| Formula | Symmetry | Case | Method | E_f [eV atom⁻¹] | experiment |
|---|---|---|---|---|---|
| Ag2PbO2 | C2/c | - | r2SCAN meta-GGA | -0.63 | - |
| ScTa2O6 | P21/c, No. 14 | no spin | r²SCAN+rVV10 | -3.27 | - |
| SrAs2O6 | P-31m | - | r2SCAN meta-GGA | -1.93 | - |
| PbHf2O5 | Cmmm, No. 65 | - | r2SCAN meta-GGA | -3.05 | - |
| ZnMnS2 | P3m1 | - | r²SCAN+rVV10 | -1.02 | - |
| Li2BaAs | P4/nmm | - | r²SCAN+rVV10 | -0.84 | - |
| In8GaSi7O28 | Cm, No. 8 | - | B3LYP | -2.29 | - |
| Sc5GeTe4 | C2/m, No. 12 | - | r2SCAN meta-GGA | -1.28 | - |
| Ra3Ta4O12 | Im-3m, No. 229 | - | r2SCAN meta-GGA | -3.10 | - |
| KLuGe2O6 | C2/c, No. 15 | - | r²SCAN+rVV10 | -2.49 | - |
| yttrium orthoaluminate | Pnma, No. 62 | - | r2SCAN meta-GGA | -3.65 | formation enthalpy = -1813.4 kJ/mol (perovskite, 298 K) |
| Co4GaGe3 | R3 | - | OFR2 | -0.19 | - |
| reidite-type hafnium silicate | - | - | r2SCAN meta-GGA | -3.40 | HfSiO4 (I41/amd): formation enthalpy = -2050 kJ/mol (powder, 298 K, drop solution calorimetry) |
| TbInGe2O7 | C2/c, No. 15 | - | r2SCAN meta-GGA | -2.33 | - |
| CdSnSbAs | Cc, No. 9 | - | r²SCAN+rVV10 | -0.11 | - |
| TiIrSn | F-43m | - | r2SCAN meta-GGA | -0.68 | - |
| LiPbInO4 | Imma, No. 74 | - | r²SCAN+rVV10 | -1.58 | - |
| NiGaAlO4 | P4122, No. 91 | - | r2SCAN meta-GGA | -2.31 | - |
| Ga4SnSb2Se | I-42m, No. 121 | - | r²SCAN+rVV10 | -0.22 | - |
| Sn4P3 | R-3m | - | DFT (PBEsol) | -0.07 | - |
| thallium(I) orthoborate | P63/m, No. 176 | - | r2SCAN meta-GGA | -1.45 | - |
| V2Si | I4/mcm, No. 140 | - | r2SCAN meta-GGA | -0.47 | - |
| BaZnGeSe4 | Ama2, No. 40 | - | r2SCAN meta-GGA | -1.12 | - |
| Hf2PSe2 | R-3m, No. 166 | - | r²SCAN+D4 | -1.50 | - |